Computed values

crystal	space group	system	theory	result	experiment
SnHfO4	Cmmm	on the lattice of SnGeO4	WC	calculated direct band gap 2.998 eV	-
cubic Co3O4	-	-	CHGNet 0.3.0 (machine-learned potential)	atomic volume 9.7 Å³ per atom	volume = 9.43 Å³/atom (301 K, diffraction)